Simulation summary

[SevenNet-l3i5 (machine-learned potential)] SnAgF6 in P-1, #2, (001) plane strained biaxially by +1.5% (remark: doubtful: it relaxed to a cell whose proportions differ from the given one's by over 8%): cell volume per atom = 16.7 Å³/atom [experimental value: unstrained SnAgF6 (P-1): volume = 14.73 Å³/atom (diffraction)]
[DFT (PBEsol)] PtTiSi in F-43m, #216: wavenumber of the lowest-lying optical phonon at the Brillouin zone centre (negative if imaginary) = 258.4 cm^-1, ⟨ε_∞⟩ = 17.94, polarization-averaged long-wavelength refractive index = 4.236, linear birefringence (e-ray index minus o-ray index) = 0.000